Compound  Space group  Theory  Remark  Incompressibility [GPa]  observed
VWAuPt  Pmmm, orthorhombic  HSE06 hybrid DFT  -  263  -
Hg5S3Te2  I-4m2  Stillinger-Weber (force field)  -  54  -
TiTaAgAl  Pmmm  PET-MAD-S 1.6 (machine-learned potential)  -  132  -
Cu₂HgSiSe₄  I-42m, tetragonal  DFT-LDA  -  77  -
MoPtNi₂  I-4m2, tetragonal  GGA-PBEsol  -  276  -
chromium disilicide  Fddd, orthorhombic  rev-vdW-DF2  -  197  CrSi2 (P6222): bulk modulus = 172 GPa (single crystal)
Ba4CuAg7  Fmm2  GGA-PBEsol  -  40  -
MoVB4  P6/mmm  PET-MAD-S 1.6 (machine-learned potential)  -  219  -
CaHg3F8  Pm-3m  r2SCAN meta-GGA  -  102  -
Ba₄AsP  P4/mmm, tetragonal  HSE06 hybrid DFT  -  29  -
BeOsPb  I4mm  GGA-PBEsol  -  134  -
PbCrF₆  R-3, rhombohedral  SevenNet-0 (machine-learned potential)  doubtful: it relaxed to a cell whose proportions differ from the given one's by over 8%  8  -